Calculated properties

HSE03 run on tetradymite-type Sb2SeTe2 (R-3m), 2D slab, layer count 2 finished: calculated band gap E_g = 0.53 eV [lab value: bulk Sb2SeTe2 (R-3m): band gap = 0.34 eV (296 K, optical transmission)]
GGA-PBEsol run on 4H-carborundum (P6_3mc), neutral antisite C on the Si sublattice (site 2 of 2), -0.75% biaxial strain in the (0001) plane, 32-atom supercell finished: calculated widest band gap in the vicinity of the Fermi level = 1.373 eV, calculated ε(lowest unoccupied) − ε(highest occupied) = 1.373 eV [lab value: undoped SiC (4H, P63mc): band gap = 3.26 eV (300 K)]
GGA-PBEsol run on rhombohedral GaAl2InO6 (R3) (remark: doubtful) finished: hole conductivity effective mass (directional harmonic mean) = 1.853 m_e
GGA-PBE run on InS, sheet finished: electron affinity = 4.65 eV
PBE+D3(BJ) run on InGaSeTe (Cm), sheet, 2 layers finished: ionization potential = 5.16 eV
MACE-MPA-0 (machine-learned potential) run on Sn2CGe (R3m), (11-20) surface, 7.8 Å film finished: surface energy γ = 0.58 J/m^2
GGA-PBEsol run on rhombohedral ordered AlAs0.8Sb0.2 (R3m), Ge substitutional on Al (site 1 of 5), 1 of 20 replaced finished: ΔE_sub = 1.42 eV
GGA-PBE run on tetragonal Sr2SnBiP2 (P4mm) (remark: doubtful) finished: density of electronic states g(E) within roughly 0.2 eV on either side of the Fermi level = 0.325 states/eV per atom